Simulation summary

Calculations on yttrium tantalum oxide (YTaO₄) (I4₁/amd) with DD-RSH-CAM yield a calculated E_g of 7.4 eV. When YTaO4 (phase not stated) is measured, the optical gap is 5.1 eV (undoped, absorption and luminescence spectra). With evGW0@r2SCAN, we obtain for GaSe (P63/mmc) (on the lattice of GaS) a calculated E_g of 1.9 eV. Experiment gives unstrained GaSe (P63/mmc) a band gap of 2.0 eV. With HSE12s, we obtain for intermetallic Nb₂Ni (P6₃/mmc) a calculated E_g of 0.0 eV. With DD-RSH-CAM, we obtain for AgGaTe2 (I-42d) (-0.75% uniaxial strain along [110]) a calculated E_g of 1.4 eV. As measured, unstrained AgGaTe2 (chalcopyrite, I-42d) has a band gap of 1.32 eV (298 K, direct). With evGW0@r2SCAN, we obtain for Mg₆GeO₈ (Fm3̄m) (at p = 3 GPa) a calculated E_g of 7.6 eV. Calculations on ordered Ga₀.₂₅Al₀.₇₅As₀.₅Sb₀.₅ (P3m1) ([0001], [112̄0] shear strain component = +2.25%) with HISS+SOC yield a calculated E_g of 0.5 eV. With RS-DDH, we obtain for Rb₂SiCl₆ (Fm3̄m) a calculated E_g of 6.4 eV. With HISS, we obtain for ordered Zn₀.₂Hg₀.₈S₀.₂Se₀.₂Te₀.₆ (Cm) a calculated E_g of 0.3 eV. Calculations on ordered Zn₀.₅Hg₀.₅O (C2/c) (-4.5% (001) biaxial strain, out-of-plane dimension fixed) with DFT-LDA yield a calculated E_g of 1.2 eV. Calculations on K2HfCl2I4 (C2/m) (-1.2% uniaxial strain along [001]) with DFT (PBEsol) yield a calculated E_g of 2.0 eV. Calculations on intermetallic Co₂Sn₃Pb (Fmm2) (at p = 8 GPa) with PBEsol+DMFT yield a calculated E_g of 0.0 eV. With HSE06 hybrid DFT, we obtain for C54 TiGe₂ (ε = -1.5% along [001], all other strain components zero) a calculated E_g of 0.0 eV. Measurements on unstrained TiGe2 (Fddd) find a band gap of 0 eV (metallic, no gap). Calculations on Al₂B₃N₅ (I4̄m2) ((100)-plane biaxial strain: -1%) with r2SCAN meta-GGA yield a calculated E_g of 3.1 eV. With HSE06 hybrid DFT, we obtain for Sn5S2Se2Te (R3m) (on the lattice of Ge5S2Se2Te) a calculated E_g of 0.0 eV. Calculations on intermetallic Sc₂CuIn (P4/mmm) (at p = 1 GPa) with HSE03 yield a calculated E_g of 0.0 eV. With DD-RSH-CAM, we obtain for molybdenum nitride (MoN₂) (P6₃/mmc) (at p = 5 GPa) a calculated E_g of 1.5 eV.